Simulation summary

At the r²SCAN level, NaCl-type YSb shows a volume per atom of 29.9 A^3/atom. In experiments on it, the volume is 29.28 Å³/atom (diffraction).